PbTiS3 [Pm-3m]
functional: r2SCAN
density of states within about 0.2 eV of the Fermi level: 0.211 states/eV per atom

Pd6Ge2Si [P-6]
functional: PET-MAD-S 1.6 (machine-learned potential)
elastic constant C44: 65.82 GPa
Poisson's ratio (Hill average): 0.392
longitudinal speed of sound in a polycrystal: 4.497 km/s
transverse speed of sound in a polycrystal: 1.892 km/s
elastic Debye temperature: 259.5 K

Ta3MoO8 [Immm], at 20 GPa
functional: PBE
net magnetic moment: 0.12 μB per atom

ordered Hf0.25Zr0.25Ti0.5O2 [C2/m], (100)-plane biaxial strain: +1%, cell clamped out of plane
functional: r2SCAN
mean electron effective mass: 1.02 electron masses

24R-SiC [R3m], +1% biaxial strain in the (0001) plane
functional: MACE-MPA-0 (machine-learned potential)
energy relative to the unstrained cell: 3.724 meV/atom
mean in-plane stress, positive in tension: 5.571 GPa

BeVN2 [P63/mmc]
functional: MACE-MPA-0 (machine-learned potential)
elastic constant C44: 70.22 GPa
Poisson's ratio (Hill average): 0.336
longitudinal speed of sound in a polycrystal: 8.776 km/s
transverse speed of sound in a polycrystal: 4.366 km/s
elastic Debye temperature: 742.6 K

ordered Cd0.5Zn0.5Te [P3m1]
functional: PBE
remark: doubtful
static dielectric constant: 12.4

Ga2AlB3P6 [P3m1]
functional: rev-vdW-DF2
calculated band gap: 0.00 eV

ordered Hg0.4Mg0.6S0.8Se0.2 [R3m], -2% (0001) biaxial strain
functional: PBEsol
energy relative to the unstrained cell: 5.429 meV/atom
mean in-plane stress, positive in tension: -1.760 GPa

ordered Hf0.75Ti0.25N [Pm-3m], +1% (111) biaxial strain
functional: PBEsol
volume: 11.0 Å³ per atom

ordered In0.5GaAl0.5O3 [R3]
functional: PBE
hole mass (harmonic mean over directions): 1.652 m_e

ordered SnS1.5Se0.5 [Ima2], +2% (001) biaxial strain
functional: HSE06@PBE
calculated smallest direct gap: 1.404 eV

CuAsCl4 [C2/m]
functional: LDA
remark: doubtful: the gap is so narrow that the bands may be inverted
mean electron effective mass: 0.64 electron masses

ordered Bi2S0.5Se2.5, ultrathin sheet
functional: SevenNet-l3i5 (machine-learned potential)
formation energy: -0.38 eV per atom

rutile MoO2 [P42/mnm]
functional: PBE
remark: doubtful
density of states within about 0.2 eV of the Fermi level: 0.361 states/eV per atom

tetragonal CsAuCl3 perovskite
functional: PET-OMat-S (machine-learned potential)
volume: 33.1 Å³ per atom
expt.: volume = 30.49 Å³/atom (diffraction)

In3P2As [I-4m2], -1.6% (100) biaxial strain
functional: r2SCAN
mean electron effective mass: 0.06 electron masses

Sc2SeTe2, ultrathin sheet
functional: HSEsol
calculated smallest direct gap: 1.986 eV

WMoSSe3 [P3m1]
functional: PBE
remark: doubtful: it includes the strain energy of another functional's geometry
formation energy: -0.66 eV per atom

WC-type NbN [P-6m2]
functional: LDA
density of states within about 0.2 eV of the Fermi level: 0.121 states/eV per atom

NaV2O5 [Pmmn], started as Pmmn
functional: MACE-MPA-0 (machine-learned potential)
energy relative to the Cmcm structure: -18.09 meV/atom

TlAlF4 [P4/mmm]
functional: HSE06@PBE
calculated band gap: 5.44 eV

ZnO [F-43m], +3% uniaxial strain along [111]
functional: RPBE
calculated band gap: 0.88 eV
expt.: unstrained ZnO (zinc blende, F-43m): band gap = 3.27 eV

InGa5P3As3 [P3m1]
functional: PBE
remark: without LO-TO splitting
highest zone-center phonon frequency: 360 cm⁻¹